Computed values

TiRu₃O₈ (space group C2/m, No. 12), uniaxial strain ε = -1% along [001] | r2SCAN+rVV10 | density of states within about 0.4 eV of the Fermi energy: 0.635 states/eV per atom
Bi₂Ga₂SeS₃Te₂, 2D sheet | PBE (remark: doubtful) | CBM depth below vacuum: 4.91 eV
In2GaAl2P5 (space group R3m), +1% biaxial strain in the (10-10) plane, other dimensions held | PBE | calculated E_g^dir: 1.133 eV
Ga₈P₃As₅ (space group P2, No. 3) | r²SCAN | lattice parameter a: 7.899 Å | cell parameter along the b axis: 5.582 Å | lattice parameter c: 8.825 Å | calculated density: 4.892 g/cm³ | average nearest-neighbor distance ⟨d_NN⟩: 2.397 Å | β angle of the conventional unit cell: 116.5 degrees
B2 RbCl, uniaxial strain ε = +3.6% along [110] | PBE | ε(0): 10.6 [experimental value: unstrained RbCl (NaCl structure, Fm-3m): static permittivity 4.9 (300 K)]
NaInO₂ (space group R3̄m, No. 166), uniaxial strain ε = +1% along [112̄0] | MACE-MPA-0 (machine-learned potential) | E_strained − E_unstrained: 0.654 meV per atom | uniaxial stress (+ tensile, − compressive): 1.604 GPa
Ba₂ZrTiO₆ (space group P4/mmm, No. 123), (100) biaxial strain, ε = +0.5% | PET-MAD-S 1.6 (machine-learned potential) | E_strained − E_unstrained: 0.722 meV per atom | mean in-plane stress σ_∥ (positive = tensile): 1.665 GPa
SrTiO₃ (space group P4mm, No. 99) | PBE (remark: doubtful: it includes the strain energy of another functional's geometry) | total energy with respect to the Pm3̄m structure: -0.48 meV per atom
Zn4S3Te (space group Cm), -1% biaxial strain in the (001) plane | PBE | E_strained − E_unstrained: 1.404 meV per atom | mean in-plane stress σ_∥ (positive = tensile): -1.077 GPa
CrCoSi (space group Pnma) | PBE | ΔH_f: -0.41 eV/atom
hexagonal diamond Si (space group P63/mmc), +1.6% uniaxial strain along [0001] | PBEsol | volume per atom: 20.2 Å3/atom [experimental value: unstrained Si (Fd-3m): volume 20.02 Å³/atom (300 K, diffraction)]
In3As2Sb (space group I-4m2) | MACE-MPA-0 (machine-learned potential) (remark: without LO-TO splitting) | highest phonon wavenumber at q = 0 (without LO–TO splitting): 201 cm^-1
W₆GaAl (space group Pm3̄, No. 200) | PET-OMat-S (machine-learned potential) | lowest optical phonon frequency at Γ (imaginary shown as negative): 106.1 cm^-1
YSc₃AlN₅ (space group Imm2, No. 44), (010) biaxial strain, ε = -1.2% | PBEsol | E_strained − E_unstrained: 5.044 meV per atom | mean in-plane stress σ_∥ (positive = tensile): -5.916 GPa
WMo3STe7 (space group Pm) | optB88-vdW | volume per atom: 26.3 Å3/atom
TaWS₂Se₂ (space group P3m1, No. 156) | optB88-vdW | density of states within about 0.2 eV of the Fermi energy: 0.434 states/eV per atom
Ta2Cr3NbC6 (space group Pmmm), +1.5% uniaxial strain along [010] | PET-OMat-S (machine-learned potential) | E_strained − E_unstrained: 3.359 meV per atom | uniaxial stress (+ tensile, − compressive): 6.625 GPa
Mg₂TiGeO₆ (space group R3, No. 146), (0001) biaxial strain, ε = +0.5% | MACE-MPA-0 (machine-learned potential) | volume per atom: 10.4 Å3/atom
SbFeNi₂O₆ (space group R3, No. 146), (0001) biaxial strain, ε = -1% | PBE | volume per atom: 10.3 Å3/atom
zinc blende AlAs | GW (G0W0 from LDA) | calculated VBM–CBM gap: 1.93 eV [experimental value: band gap 2.16 eV (cubic, indirect)]
Y₃Fe₂Ga₉ (space group C2/m, No. 12) | PBE | net spin moment: 0.00 μB per atom
wurtzite GaN (space group P63mc), -1% uniaxial strain along [0001] | PBEsol | lattice parameter a: 3.188 Å | lattice parameter c: 5.132 Å | calculated density: 6.157 g/cm³ | average nearest-neighbor distance ⟨d_NN⟩: 1.943 Å | min. Ga–1NN distance: 1.943 Å | longest Ga–X distance (X = first-shell neighbor): 1.943 Å [experimental value: unstrained GaN (hexagonal, P63mc): a = 3.189, c = 5.186 Å; unstrained GaN (wurtzite, P63mc): density 6.09 g/cm³ (300 K)]
Ta₂O₅ (space group Pmmn, No. 59) | r²SCAN (remark: doubtful: it includes the strain energy of another functional's geometry) | total energy with respect to the I4/mmm structure: -162.8 meV per atom
SnTi2O6 (space group C222) | rigid-ion Morse (force field) | lowest optical phonon frequency at Γ (imaginary shown as negative): 19.40 cm^-1
YGa₂ (space group P6/mmm, No. 191) | PBE | volume per atom: 21.2 Å3/atom [experimental value: volume 21.10 Å³/atom (diffraction)]
diamond-cubic Ge (space group Fd3̄m, No. 227) | GFN1-xTB (tight binding) | total energy per atom referenced to the hexagonal diamond (lonsdaleite) phase: -6.05 meV per atom
Cu₃Se₂Te (space group P3m1, No. 156), (0001) biaxial strain, ε = +2% | PET-OMAD-S (machine-learned potential) | E_strained − E_unstrained: 6.115 meV per atom | mean in-plane stress σ_∥ (positive = tensile): 2.378 GPa
ScInN₂ (space group P4/mmm, No. 123) | PBEsol (remark: doubtful: it includes the strain energy of another functional's geometry) | energy difference ΔE with respect to the Amm2 ordered configuration: 18.11 meV per atom
Sc₃CoC₄ (space group Immm, No. 71), (001) biaxial strain, ε = -1% | PBE | longest Co–X distance (X = first-shell neighbor): 2.057 Å | ε_⊥ (normal to the (001) plane): 0.555 %
Mn₃Si (space group Fm3̄m, No. 225) | PBEsol (remark: doubtful) | net spin moment: 0.27 μB per atom
Sr₂ScReO₆ (space group Fm3̄m, No. 225), (001) biaxial strain, ε = +0.75% | PBEsol (remark: doubtful) | net spin moment: 0.07 μB per atom
YAu₂Cd (space group Fm3̄m, No. 225) | r²SCAN | ΔH_f: -0.73 eV/atom